crystal & space group & case & observed & theory & remark & result \\
\hline
CaZn3S4 & P3m1 & - & - & PBEsol & - & hole effective mass m_h* harmonically averaged over directions 0.634 m_e \\
Li6NiPb2 & P-62m & - & - & MACE-MPA-0 (machine-learned potential) & - & elastic constant C44 7.80 GPa; ν_VRH 0.296; longitudinal wave velocity of the polycrystalline aggregate 2.983 km s⁻¹; polycrystalline shear wave velocity 1.606 km s⁻¹; θ_D from the mean sound velocity 201.0 K \\
CdSnBr4 & C2/m & - & - & LDA & without LO-TO splitting & maximum zone-center phonon frequency (no LO-TO splitting) 162 cm^-1 \\
orthorhombic barium titanate & - & -0.75% [001] uniaxial strain & unstrained BaTiO3 (tetragonal, P4mm): smallest direct gap 3.05 eV (single crystal, 298 K, from k^2 extrapolation, optical absorption edge) & HSE06 & - & computed E_g (direct) 3.827 eV \\
Pb3S2Se & I4/mmm & - & - & PW91 & - & hole effective mass m_h* harmonically averaged over directions 0.137 m_e \\
ordered Sn0.25Si0.75 & R3m & - & - & PBEsol & - & mass per unit volume 3.612 g/cc; avg. NN distance r_NN 2.427 Å; lattice constant a 4.034 Å; cell length c 39.73 Å; mean distance d_avg of the 4 nearest atoms from the Sn site 2.541 Å \\
1T-iridium ditelluride & - & biaxial ε_∥ = +1.5%, (11-20) plane & - & rev-vdW-DF2 & - & mean density of states in a window of roughly ±0.2 eV centred on E_F 0.661 states/eV per atom; ⟨v_F⟩ 4.835 10⁵ m/s; strain energy 2.721 meV per atom; mean in-plane stress (negative in compression) 1.114 GPa \\
tungsten disulfide (WS2) & P63/mmc & - & volume 17.68 Å³/atom (diffraction) & r²SCAN+D3(BJ)-ATM & - & mean atomic volume 18 Å³ per atom \\